Computed values

[r2SCAN] Ca5Pd2Ge [Fmmm], Ni substituting for Pd, 1 in 8: unit-cell parameter a = 10.90 angstrom, lattice constant b = 10.86 angstrom, length of lattice vector c = 14.28 angstrom, average distance from the dopant site to its 9 nearest neighbors = 2.971 angstrom, per-atom volume change ΔV/V0 = -0.477 %
[PBEsol] Heusler DyPd2Sn, Ga substitutional on Sn (GaSn), 1-in-8 replacement: unit-cell parameter a = 6.671 angstrom, average distance from the dopant site to its 8 nearest neighbors = 2.803 angstrom, per-atom volume change ΔV/V0 = -0.821 %
[r²SCAN+D3(BJ)] InGa3TeSe3 [P1]: unit-cell parameter a = 3.907 angstrom, lattice constant b = 6.739 angstrom, length of lattice vector c = 16.95 angstrom
[PBEsol] Mg3Sc3Pd2Au, (10-10)-oriented slab, with a thickness of about 12 Å, orientation given in the ordered crystal's own axes: unit-cell parameter a = 3.850 angstrom, lattice constant b = 7.186 angstrom, ⟨dNN⟩ = 2.694 angstrom, thickness d from the bottommost to the topmost atom = 10.80 angstrom
[PBEsol] PuNiC2 [Amm2], S substitutional on C (SC), 6.25% S doping: unit-cell parameter a = 3.592 angstrom, lattice constant b = 4.541 angstrom, length of lattice vector c = 6.002 angstrom, average distance from the dopant site to its nearest neighbor = 1.766 angstrom, per-atom volume change ΔV/V0 = 2.374 %
[r2SCAN] Ba2CaCu2ZnO6 [P4/mmm]: unit-cell parameter a = 3.856 angstrom, length of lattice vector c = 12.48 angstrom, ρ_calc = 5.397 g/cm3, ⟨dNN⟩ = 2.061 angstrom, shortest interatomic distance = 1.745 angstrom
[r²SCAN+D3(BJ)] Ga6Se5S [Cm]: unit-cell parameter a = 19.29 angstrom, lattice constant b = 3.727 angstrom, length of lattice vector c = 9.085 angstrom, ρ_calc = 4.862 g/cm3, ⟨dNN⟩ = 2.417 angstrom, cell angle beta (conventional cell) = 117.9 °
[PBEsol] Sn6AsTe3S2 [C2/m]: unit-cell parameter a = 7.332 angstrom, lattice constant b = 12.73 angstrom, length of lattice vector c = 7.358 angstrom
[HSE06] CsLiTlBi [R3m]: unit-cell parameter a = 4.922 angstrom, length of lattice vector c = 21.80 angstrom, ρ_calc = 6.028 g/cm3, ⟨dNN⟩ = 3.215 angstrom, shortest interatomic distance = 2.846 angstrom
[r2SCAN] Ni2CuAl5 [P2]: unit-cell parameter a = 4.548 angstrom, lattice constant b = 5.203 angstrom, length of lattice vector c = 4.625 angstrom, ρ_calc = 4.989 g/cm3, ⟨dNN⟩ = 2.516 angstrom, average nearest-neighbor distance around Cu (CN = 12) = 2.639 angstrom
[r2SCAN] Mg4RhNi [P4/mmm]: unit-cell parameter a = 3.135 angstrom, length of lattice vector c = 10.20 angstrom
[r2SCAN] ditungsten trinitride [Cm], Mn substitutional on W (MnW) (site 1 of 3), 1-in-12 replacement: unit-cell parameter a = 4.959 angstrom, lattice constant b = 8.555 angstrom, length of lattice vector c = 5.316 angstrom, average distance from the dopant site to its 6 nearest neighbors = 2.008 angstrom, per-atom volume change ΔV/V0 = -1.471 %
[HSE06] triclinic disilver dimolybdate (remark: doubtful: this method may have relaxed the cell to another structure than the given one): unit-cell parameter a = 6.037 angstrom, lattice constant b = 7.682 angstrom, length of lattice vector c = 7.699 angstrom; vs measured: a = 6.091, b = 7.459, c = 7.667 Å (single crystal, 150 K, single-crystal XRD, on the paper's own axes)
[r2SCAN] Zr4GaSb [P4/mcc], Zn substituting for Ga, 1 in 4: unit-cell parameter a = 6.750 angstrom, length of lattice vector c = 5.667 angstrom, average distance from the dopant site to its 10 nearest neighbors = 2.856 angstrom, per-atom volume change ΔV/V0 = -0.161 %
[PBEsol] ordered Ba0.5Sr0.5, (001)-oriented slab, ca. 10 Å thick: unit-cell parameter a = 9.540 angstrom, ⟨dNN⟩ = 4.118 angstrom, thickness d from the bottommost to the topmost atom = 7.337 angstrom
[HSE06] double perovskite Bi2MnNiO6 [P21/c]: unit-cell parameter a = 5.324 angstrom, lattice constant b = 5.643 angstrom, length of lattice vector c = 9.327 angstrom
[r2SCAN] Fe2CoGe [F-43m], Al substituting for Ge, 1 in 8: unit-cell parameter a = 5.693 angstrom, average distance from the dopant site to its 8 nearest neighbors = 2.477 angstrom, per-atom volume change ΔV/V0 = 0.200 %
[r2SCAN] ScNbPd14 [P4/mmm], Li substituting for Pd (site 2 of 5), 1 in 28: unit-cell parameter a = 5.587 angstrom, length of lattice vector c = 7.766 angstrom, average distance from the dopant site to its 12 nearest neighbors = 2.773 angstrom, per-atom volume change ΔV/V0 = -0.422 %
[r2SCAN] Ti2RuPt5 [Pbam]: unit-cell parameter a = 5.532 angstrom, lattice constant b = 11.07 angstrom, length of lattice vector c = 3.868 angstrom
[r2SCAN] tellurium(VI) oxide [R-3c]: unit-cell parameter a = 4.937 angstrom, length of lattice vector c = 13.06 angstrom; vs measured: a = 4.901, c = 13.03 Å (powder X-ray diffraction)
[r2SCAN] Pt3In8Ga [Pm-3m]: unit-cell parameter a = 6.448 angstrom, ρ_calc = 9.748 g/cm3, ⟨dNN⟩ = 2.781 angstrom, shortest interatomic distance = 2.776 angstrom
[r2SCAN] La2MoO6 [I41/acd], vanadium substitutional on Mo, 1-in-4 replacement: unit-cell parameter a = 5.796 angstrom, length of lattice vector c = 31.80 angstrom, average distance from the dopant site to its 4 nearest neighbors = 1.728 angstrom, per-atom volume change ΔV/V0 = -1.126 %
[r2SCAN] Ti2Pd9Ge [P4/mmm], Li substituting for Pd (site 3 of 4), 1 in 36: unit-cell parameter a = 3.901 angstrom, length of lattice vector c = 11.61 angstrom, average distance from the dopant site to its 12 nearest neighbors = 2.720 angstrom, per-atom volume change ΔV/V0 = -0.263 %
[r2SCAN] Pt2In3 [P-3m1], Zr substitutional on In (ZrIn) (6-fold site), 1-in-18 replacement: unit-cell parameter a = 4.586 angstrom, length of lattice vector c = 5.569 angstrom, average distance from the dopant site to its 6 nearest neighbors = 2.772 angstrom, per-atom volume change ΔV/V0 = 0.487 %
[r2SCAN] Cu3SbS4 [P-43m], Mg substitutional on Cu (MgCu), 1-in-12 replacement: unit-cell parameter a = 5.411 angstrom, average distance from the dopant site to its 4 nearest neighbors = 2.440 angstrom, per-atom volume change ΔV/V0 = 2.124 %
[r2SCAN] Mg4Sn3Ge3O16 [P3m1]: unit-cell parameter a = 5.998 angstrom, length of lattice vector c = 9.360 angstrom
[r2SCAN] ScRh2Si2 [I4/mmm]: unit-cell parameter a = 3.972 angstrom, length of lattice vector c = 9.770 angstrom
[r2SCAN] Zr6IrSn2 [P-62m], Bi substitutional on Sn (BiSn), 1-in-6 replacement: unit-cell parameter a = 8.005 angstrom, length of lattice vector c = 3.587 angstrom, average distance from the dopant site to its 9 nearest neighbors = 3.062 angstrom, per-atom volume change ΔV/V0 = 0.464 %
[r2SCAN] rock salt lead monotelluride, Na substitutional on Pb (NaPb), 1-in-16 replacement: unit-cell parameter a = 6.510 angstrom, average distance from the dopant site to its 6 nearest neighbors = 3.257 angstrom, per-atom volume change ΔV/V0 = -1.206 %
[r2SCAN] Sr4BiTe2Br [I4/mmm], I substituting for Br, 1 in 4: unit-cell parameter a = 6.690 angstrom, length of lattice vector c = 13.54 angstrom, average distance from the dopant site to its 6 nearest neighbors = 3.455 angstrom, per-atom volume change ΔV/V0 = 0.876 %
[r2SCAN] Y2PtSi3 [P6/mmm], Zn substituting for Si, 1 in 12: unit-cell parameter a = 8.148 angstrom, length of lattice vector c = 4.075 angstrom, average distance from the dopant site to its 3 nearest neighbors = 2.365 angstrom, per-atom volume change ΔV/V0 = 0.197 %
[r2SCAN] Pb3ZrTi2O9 [Pm], N substitutional on O (NO) (site 8 of 9), 11.1% N doping: unit-cell parameter a = 5.940 angstrom, lattice constant b = 3.904 angstrom, length of lattice vector c = 9.241 angstrom, average distance from the dopant site to its 2 nearest neighbors = 2.120 angstrom, per-atom volume change ΔV/V0 = 5.293 %